First-principles data

Calculations on Pb₅Te₄Se (I4/mmm, tetragonal) with HSE06 hybrid DFT yield a calculated least direct gap of 0.86 eV.

With r²SCAN+rVV10, we obtain for vanadium tetraphosphide (C2/c, monoclinic) a calculated least direct gap of 0.49 eV.

Calculations on FeLaSiO₅ (C2/c, monoclinic) with r²SCAN+U yield a calculated least direct gap of 2.41 eV.

Calculations on Be3WN4 (Pmn21) with HSE06 hybrid DFT yield a calculated least direct gap of 4.48 eV.

Calculations on CrGdTeO₆ (P3̄1c, trigonal) with r²SCAN+U yield a calculated least direct gap of 3.26 eV.

With HSE06 hybrid DFT, we obtain for Sn₂KCs (P4₂/n, tetragonal) a calculated least direct gap of 1.22 eV.

Calculations on OsPr₂NaO₆ (P2₁/c, monoclinic) with HSE06 hybrid DFT (remark: 4f levels left out) yield a calculated least direct gap of 2.75 eV.

Calculations on hemimorphite (Zn₄Si₂O₇(OH)₂·H₂O) with HSE06 hybrid DFT yield a calculated least direct gap of 5.49 eV.

Calculations on ZrIn₂Br₆ (Fm3̄m, cubic) with HSE06 hybrid DFT yield a calculated least direct gap of 3.57 eV.

With HSE06 hybrid DFT, we obtain for Zn₃Mg₃As₄ (P3m1, trigonal) a calculated least direct gap of 1.56 eV.

With HSE06 hybrid DFT, we obtain for lithium hexafluoroaurate (R3̄, rhombohedral) a calculated least direct gap of 4.29 eV.

Calculations on CsCu3O4 (Cmmm) with DFT (PBE) yield a calculated least direct gap of 0.24 eV.

Calculations on KBiTi2O6 (Amm2) with HSE06 hybrid DFT yield a calculated least direct gap of 4.41 eV. In experiments on K0.5Bi0.5TiO3 (alloy, P4mm), the optical gap is 3.01 eV (ceramic, direct, UV-visible).

With HSE06 hybrid DFT, we obtain for CuNaS₂ (P4/nmm, tetragonal) a calculated least direct gap of 0.83 eV.

With r2SCAN meta-GGA, we obtain for RuTiAgBaO₆ (Pmm2, orthorhombic) a calculated least direct gap of 1.09 eV.

With HSE06 hybrid DFT, we obtain for cubic perovskite YbCsF₃ a calculated least direct gap of 1.86 eV.

Calculations on Ga₂ZnGeN₄ (I4̄, tetragonal) with HSE06 hybrid DFT yield a calculated least direct gap of 2.91 eV. In the lab, Ga2ZnGeN4 (alloy, P63mc) shows a band gap of 3.02 eV.

With DFT (PBE), we obtain for PtNa₂H₄ (I4/mmm, tetragonal) a calculated least direct gap of 2.18 eV.

With HSE06 hybrid DFT, we obtain for HgNa₂O₂ (Fddd, orthorhombic) a calculated least direct gap of 4.07 eV.

With HSE06 hybrid DFT, we obtain for RbCsO (Pnma, orthorhombic) a calculated least direct gap of 2.44 eV.

Calculations on ZnLiRbBr₄ (I4̄, tetragonal) with r2SCAN meta-GGA yield a calculated least direct gap of 4.54 eV.

Calculations on BaPuF6 (C2) with r2SCAN meta-GGA yield a calculated least direct gap of 1.86 eV.

Calculations on potassium metagallate (P2₁2₁2₁, orthorhombic) with HSE06 hybrid DFT yield a calculated least direct gap of 4.92 eV.

With HSE06 hybrid DFT, we obtain for rock-salt LiBr (Fm-3m) a calculated least direct gap of 6.21 eV. Experiment gives it a band gap of 7.6 eV (rock salt, mostly low-temperature values).